Simulation summary

Compound  Space group  System  Theory  Theoretical band-gap energy [eV]  measured
ordered Cd$_{0.25}$Zn$_{0.75}$Te  Pm, monoclinic  -  r²SCAN+D3(BJ)  1.6  -
diamond cubic Si  Fd-3m  (001) surface, 14.9 Å film, hydrogen-capped  PBEsol  0.9  bulk Si (Fd-3m): band gap = 1.11 eV (300 K)
Ga$_3$SeS$_2$  C2/m, monoclinic  atomically thin sheet, 2 layers  LDA  1.5  -
gamma-GaSe  R3m  -  rev-vdW-DF2  0.6  band gap = 2.01 eV (295 K, photoluminescence peak)
MgPbO2  P4/nmm  (100) surface, 9.6 Å film  r²SCAN  1.8  -
ordered Hf$_{0.5}$Ti$_{0.5}$O$_2$(100) surface  C2, monoclinic  7.3 Å film  HSEsol  4.7  Hf0.5Ti0.5O2 (orthorhombic, Pbcn): optical gap = 3.42 eV (film, annealed, indirect allowed transition, XPS Hf:Ti 0.38:0.62, optical absorption)
MgO (magnesium oxide)  -  (001) surface, 12.6 Å film  HSE06  5.0  bulk MgO (Fm-3m): band gap = 7.8 eV
Te  Pm-3m, cubic  -  r²SCAN+D3(BJ)  0.0  Te (hexagonal, P3121): band gap = 0.34 eV
antifluorite Li$_2$Se(111) surface  -  17.2 Å film  HSE06  4.0  -
PbO (lead oxide)  P4/nmm, tetragonal  atomically thin sheet, 4 layers  LDA  1.4  bulk PbO (α-PbO litharge, tetragonal, P4/nmm): band gap = 1.92 eV
Cd4S3Se  Cm  (010) surface, 4.2 Å film  PBE0@PBE  3.9  -
Hg$_2$Sb$_2$Se$_5$S  -  atomically thin sheet  PBE  0.7  -
ordered Ge$_{0.25}$Si$_{0.75}$  Pmma, orthorhombic  -  HSE06@PBE  1.0  -
monoclinic ZrO$_2$(001) surface  P2$_1$/c, monoclinic  10.6 Å film  HSE06@PBE  5.8  bulk ZrO2 (P21/c): band gap = 5.5 eV
zinc-blende AlP  F-43m  -  LDA  1.5  band gap = 2.45 eV (zincblende, 298 K, indirect)
rock-salt BaSe  Fm-3m  -  PBE0@PBE  3.5  band gap = 3.58 eV